Calculated properties

r²SCAN+D3(BJ) gives a (100) slab of orthorhombic RbAg₂Cl₃ (Immm) (film 8.5 angstroms in thickness) an electron affinity χ of 3.06 eV. MACE-MPA-0 (machine-learned potential) gives monoclinic CaTa₃O₈ (Cm) a Debye temperature from elastic constants of 303.7 K. LDA predicts that tetragonal ScPt₅Sb (P4/mmm) has a calculated VBM–CBM gap of 0.00 eV. rMS-RPBEl gives Nb_{Hf}⁰ (site 1 of 3) in triclinic Hf₃Ta₃NbC₇ (P1) (supercell of 28 atoms) an average DOS within approximately ±0.4 eV of the Fermi level of 0.283 states/eV per atom. r²SCAN+D3(BJ)-ATM gives the (100) surface of InGa3Al2P6 (C2) (11.7 Å film) a calculated direct gap E_g,dir of 1.468 eV. LDA predicts that monoclinic In₃BiSSeTe₄ (Cm) has an average DOS within approximately ±0.4 eV of the Fermi level of 0.335 states/eV per atom and an enthalpy of mixing ΔH_mix from the Cm end members In₄SSeTe₄ and Bi₄SSeTe₄ of -0.965 meV per atom. HSE06 gives a (110) slab of tetragonal AgCu₄ (I4/mmm) (film 3.8 angstroms in thickness) a vacuum work function of 4.59 eV. PET-OMat-S (machine-learned potential) gives orthorhombic LaPtGa₂Al (Imm2) a bulk modulus B of 87 GPa. HSE12 gives the (100) surface of AgSbS2 (P2/c) (9.8 Å film) a calculated direct gap E_g,dir of 2.110 eV. In experiments on bulk AgSbS2 (miargyrite, monoclinic, Cc), the band gap is 1.72 eV (powder, diffuse reflectance spectroscopy). HSE06 predicts that N_{C} (site 4 of 8) in trigonal TiSi₇C₈ (P3m1) (12.5% N doping) (remark: doubtful) has a net μ_spin per cell of 0.040 Bohr magnetons and a maximum local spin moment of 0.026 Bohr magnetons. HSE06 gives PdAu2Sn2Sb2 (C2/m) a calculated VBM–CBM gap of 0.00 eV. revTPSS gives an atomically thin sheet of 2H-tungsten telluride (P6₃/mmc) (4-layer stack) an electron affinity χ of 3.76 eV.